Simulation summary

SrBi₂TiO₆ in P4/mmm by DFT (PBEsol) => cell volume per atom 15.7 Å^3/atom
Li₂In₃Sn₂Pb in Pmmm by PW91 => D(EF) 0.454 states/eV per atom
MoSSe, 2D sheet, isotropic in-plane strain of +1% by DFT (r2SCAN) => total energy per atom referenced to zero strain 2.704 meV per atom, avg. in-plane σ2D (tension > 0) 1.531 N/m
CsCl-type silver(I) chloride by DFT (PBEsol) => cell volume per atom 18.7 Å^3/atom [expt.: AgCl (Fm-3m): volume = 21.33 Å³/atom (diffraction)]
21R-silicon carbide, uniaxial [0001] strain of +0.75% by GFN1-xTB (tight binding) => directionally averaged hole effective mass (harmonic mean) 0.910 m0 [expt.: unstrained SiC (phase not stated): hole mass = 1 m_e (mean value)]
RbWP2F in P4/mmm by optB86b-vdW => density of states within about 0.2 eV of the Fermi energy 0.561 states/eV per atom
Cd3Zn2S3Se2 in Cm by DFT (r2SCAN) => a-axis lattice constant 13.44 angstrom, b lattice parameter 4.073 angstrom, lattice parameter c 10.06 angstrom, density ρ 4.966 g/cm3, mean nearest-neighbour (NN) spacing 2.444 angstrom, lattice angle β of the conventional cell 118.8 °
BiInSe₃, 2D sheet, isotropic in-plane strain of +1.6% by DFT (PBE) => softest optical mode frequency at q = 0 (negative if unstable) 24.02 cm^-1